Simulation summary

## InSbTe3, 2D sheet
GGA-PBEsol results
remark: doubtful
EA: 4.96 eV

## hübnerite (MnWO4), (100) biaxial strain, ε_∥ = +4.5%, ε_⊥ = 0
r²SCAN+rVV10 results
calculated bandgap: 1.69 eV

## antiperovskite La3InN
GGA-PBE results
V/N: 27.1 Å^3/atom
experimental value: volume 26.96 Å³/atom (diffraction)

## In3Ga2AlP6 (Cm, no. 8)
HSEsol results
calculated bandgap: 1.78 eV

## InGa2Bi3 (P3m1, no. 156), (10-10) biaxial strain, ε = +1.5%
GGA-PBE results
density of states within about 0.2 eV of the Fermi energy: 0.145 states/eV per atom
strain-induced change in total energy: 2.481 meV atom⁻¹
direction-averaged in-plane stress σ_ip (positive for tension): 0.860 GPa

## Ni3In2VO8 (R-3m, no. 166)
r²SCAN results
magnetic moment per atom: 0.50 μB/atom

## InAl2BP4 (P3m1), +0.75% uniaxial strain along [0001]
r²SCAN results
average transverse strain: -0.170 %

## TiNiSi4 (R-3m, no. 166), uniaxial [11-20] strain of +1%
r²SCAN results
density of states within about 0.2 eV of the Fermi energy: 0.314 states/eV per atom

## InGaAl2Se6 (R3, no. 146)
revPBE+D3(BJ) results
remark: doubtful: it includes the strain energy of another functional's geometry
E_form: -0.61 eV per atom

## TiRuV4W2O20 (Pm, no. 6)
GGA-PBE results
shortest O–X distance (X in the first shell): 1.678 Å
maximum first-shell O–neighbour separation r_max: 2.006 Å

## LiOH (P4/nmm, no. 129), uniaxial [100] strain of -1.5%
PBE+D3 results
calculated bandgap: 4.26 eV

## InAlN2 (Pmc2_1, no. 26), (001) biaxial strain, ε = +0.8%
PET-OMat-S (machine-learned potential) results
softest optical mode frequency at q = 0 (negative if unstable): 96.47 cm⁻¹